Simulation summary

Compound; Symmetry; experiment; Method; Remark; Result
MnPdAu2; I4/mmm; -; GGA-PBE; -; "maximum local moment m_max 4.05 μ_B; saturation magnetization 0.78 T; abs(P(E_F)) 7 %; ferromagnetic stabilization energy relative to the lowest competing magnetic order 51 meV per magnetic atom"
TaReRu2; Fm-3m, cubic; -; r²SCAN; -; "maximum local moment m_max 1.05 μ_B; saturation magnetization 0.57 T; abs(P(E_F)) 54 %; ferromagnetic stabilization energy relative to the lowest competing magnetic order 39 meV per magnetic atom"
Cs3Cr3Sn2Bi6Sb; Pm, monoclinic; -; r²SCAN; -; "maximum local moment m_max 3.25 μ_B; saturation magnetization 0.00 T; abs(P(E_F)) 0.0 %; ferromagnetic stabilization energy relative to the lowest competing magnetic order -292.5 meV per magnetic atom"
La3U2Pt2In4; Pbam, orthorhombic; -; r²SCAN; the magnetic order is undecided; "maximum local moment m_max 2.54 μ_B; saturation magnetization 0.00 T; abs(P(E_F)) 0.0 %; ferromagnetic stabilization energy relative to the lowest competing magnetic order -7 meV per magnetic atom"
GdMg2; Fd-3m, cubic; -; GGA-PBE; -; "maximum local moment m_max 7.25 μ_B; saturation magnetization 0.00 T; abs(P(E_F)) 0.0 %; ferromagnetic stabilization energy relative to the lowest competing magnetic order -13 meV per magnetic atom"
Ac2CoMnO6; P-1, triclinic; -; r2SCAN+U; -; "maximum local moment m_max 2.79 μ_B; saturation magnetization 0.57 T; ferromagnetic stabilization energy relative to the lowest competing magnetic order 35 meV per magnetic atom"
NaCoCrF6; R3, rhombohedral; -; GGA-PBE; -; "maximum local moment m_max 2.54 μ_B; saturation magnetization 0.00 T; ferromagnetic stabilization energy relative to the lowest competing magnetic order -3.5 meV per magnetic atom"
Li7Co3O10; C2/m, monoclinic; -; r2SCAN+U; -; "maximum local moment m_max 1.47 μ_B; saturation magnetization 0.00 T; ferromagnetic stabilization energy relative to the lowest competing magnetic order -1 meV per magnetic atom"
Ni2Fe3F10; C2/m, monoclinic; -; r2SCAN+U; -; "maximum local moment m_max 3.51 μ_B; saturation magnetization 0.54 T; ferromagnetic stabilization energy relative to the lowest competing magnetic order -21.8 meV per magnetic atom"
Mn2FeCl6; Pnnm, orthorhombic; -; HSE; -; "maximum local moment m_max 4.48 μ_B; saturation magnetization 0.00 T; ferromagnetic stabilization energy relative to the lowest competing magnetic order -34 meV per magnetic atom"
hexagonal MnCoGe; P63/mmc; ordered moment = 2.4 μB (hexagonal Ni2In-type, for Mn, NMR); r²SCAN; -; "maximum local moment m_max 3.59 μ_B; abs(P(E_F)) 0.0 %"
PdVF6; P-1, triclinic; -; r2SCAN+U; -; "maximum local moment m_max 1.41 μ_B; saturation magnetization 0.00 T; ferromagnetic stabilization energy relative to the lowest competing magnetic order -41 meV per magnetic atom"